DFT results

| Crystal | Space group | Theory | Calculated minimum direct band gap [eV] | experimental value |
|---|---|---|---|---|
| LiBe2BS4 | I-42m | r2SCAN | 3.23 | - |
| CaTiN2 | P4/nmm, No. 129 | HSE06 | 1.93 | - |
| TiO2-II | Pbcn, No. 60 | HSE06 | 4.25 | TiO2 (anatase, I41/amd): smallest direct gap 3.98 eV (experiment quoted from earlier work) |
| KLiZnO2 | I-4m2, No. 119 | HSE06 | 4.05 | - |
| K2CdF4 | I4/mmm, No. 139 | vdW-DF3-opt2 | 4.75 | - |
| Na4BaO3 | R-3m, No. 166 | HSE06 | 4.06 | - |
| CNBr | Pmmn, No. 59 | HSE06 | 6.44 | - |
| NaZnNb3O9 | P3c1 | HSE06 | 4.36 | - |